compound; space group; system; experiment; theory; remark; highest phonon wavenumber at q = 0 (without LO–TO splitting) [cm⁻¹]
CO2; Pbcn; at 4.5 GPa; CO2 (alpha-CO2 (cubic), Pa-3): highest zone-centre phonon 2344 cm⁻¹ (film, 65 K, infrared transmission spectroscopy); vdW-DF3-opt2; without LO-TO splitting; 2423
ScPtCuIn; F-43m; -; -; PET-OMat-S (machine-learned potential); without LO-TO splitting; 212
Mo6Ru7; R-3m; -; -; PET-OMat-S (machine-learned potential); without LO-TO splitting; 306
Zn4HfGeO8; C2/m; -; -; SevenNet-l3i5+D3(BJ) (machine-learned potential); without LO-TO splitting; 683
Cd2Hg2SSe3; P3m1; -; -; PBEsol; without LO-TO splitting; 265
SnHg2Zn2Se5; R3m; -; -; PBEsol; without LO-TO splitting; 211
K2MgCoH6; P-3m1; -; -; HSE06; without LO-TO splitting; 1507
Ti2Ni4ZnAl; P-3m1; -; -; PBEsol; without LO-TO splitting; 390
Ta3Cr7FeAl; P3m1; -; -; SevenNet-0 (machine-learned potential); without LO-TO splitting; 315
Na3LuCl6; R-3; -; -; WC; without LO-TO splitting; 274
Ag4Y3SbO4S4; I4mm; -; -; SevenNet-0 (machine-learned potential); without LO-TO splitting; 526
Zn5HgS6; P1; -; -; Stillinger-Weber (force field); "doubtful: it relaxed to a cell whose proportions differ from the given one's by over 8%; without LO-TO splitting"; 497